Compound  Space group  System  Functional  Remark  Calculated electronic band gap [eV]  lab value
Sc3Sb2Te  -  (010) thin film, ~12 Å slab cut parallel to {110} of the cubic parent structure, with As occupying the outermost Sb sites  DFT-r2SCAN  -  0.00  -
CoNi2Te2  Ibam  -  DFT-HSE06  -  0.00  -
Nb2O5 (niobium oxide)  C2/m  -  RS-DDH  doubtful: a label or description may not fit the structure that was computed  4.79  Nb2O5 (Pbam): band gap 3.35 eV (powder, diffuse reflectance)
CoCu3Al4 intermetallic  P4/mmm  (110) face, d_slab = 10.3 Å  DFT-HSE06  -  0.00  -
W3GeSi5  I4mm  -  DFT-r2SCAN  -  0.00  -
Zn5SSe3Te  R3m  (11-20) face, d_slab = 8.0 Å  HSE12  -  3.02  -
HfTaB4  P6/mmm  (11-20) surface, 6.2 Å film  DFT-HSE06  -  0.00  -
TaSn2  P6222  (11-20) surface, 11.6 Å film  DFT-HSE06  -  0.00  -
Pd2AuSn4 intermetallic  C2/m  (110) face, d_slab = 3.7 Å  vdW-DF-cx  -  0.00  -
Al4ZrTi2O12  R-3  -  DFT-HSE06  -  4.88  -
AuAg5 intermetallic  P4/mmm  (110) face, d_slab = 4.1 Å  DFT-r2SCAN  -  0.00  -
CaYZn4 intermetallic  Immm  (100) face, d_slab = 8.8 Å  DFT-r2SCAN  -  0.00  -
P2WO8  P-3m1  2D form, 1-layer-thick film  TASK  -  2.33  -
Mg4YPt5 intermetallic  P4/mmm  (110) face, d_slab = 9.4 Å  DFT-HSE06  -  0.00  -
BaPdAg2Ga4 intermetallic  R-3m  -  vdW-DF3-opt2  -  0.00  -
TlGaSe2 (thallium gallium selenide)  I4/mcm  (100) face, d_slab = 4.0 Å  WC  -  0.84  bulk TlGaSe2 (monoclinic, C2/c): band gap 1.95 eV (indirect)